{"compound": "ZrVSi₂ (zirconium vanadium silicide)", "space_group": "P4/mmm", "method": "DFT-r2SCAN", "remark": "without LO-TO splitting", "highest-frequency Γ mode without LO–TO splitting [cm⁻¹]": 444}
{"compound": "Hf₂MoNbN₄ (hafnium molybdenum niobium nitride)", "space_group": "I4̄m2", "method": "SevenNet-l3i5 (machine-learned potential)", "remark": "without LO-TO splitting", "highest-frequency Γ mode without LO–TO splitting [cm⁻¹]": 563}
{"compound": "TaAs (tantalum arsenide)", "space_group": "I4₁md", "method": "PET-OMAD-S (machine-learned potential)", "remark": "without LO-TO splitting", "highest-frequency Γ mode without LO–TO splitting [cm⁻¹]": 264, "measured": "highest zone-centre phonon = 261 cm⁻¹ (at room temperature, by polarised Raman scattering, on a single crystal)"}
{"compound": "ordered ZnS₀.₅Se₀.₅", "space_group": "P3m1", "method": "DFT-PBEsol", "remark": "without LO-TO splitting", "highest-frequency Γ mode without LO–TO splitting [cm⁻¹]": 304}
{"compound": "InPS₄", "space_group": "I4̄", "method": "DFT-r2SCAN", "remark": "without LO-TO splitting", "highest-frequency Γ mode without LO–TO splitting [cm⁻¹]": 546}
{"compound": "Na-Ag compound NaAg₂", "space_group": "Fd3̄m", "method": "PET-OMAD-S (machine-learned potential)", "remark": "without LO-TO splitting", "highest-frequency Γ mode without LO–TO splitting [cm⁻¹]": 218}
{"compound": "HfP2", "space_group": "P6/mmm", "method": "DFT-PBE", "remark": "without LO-TO splitting", "highest-frequency Γ mode without LO–TO splitting [cm⁻¹]": 271}
{"compound": "Ti-Cu-Al compound TiCuAl", "space_group": "P3m1", "method": "EAM (force field)", "remark": "without LO-TO splitting", "highest-frequency Γ mode without LO–TO splitting [cm⁻¹]": 261}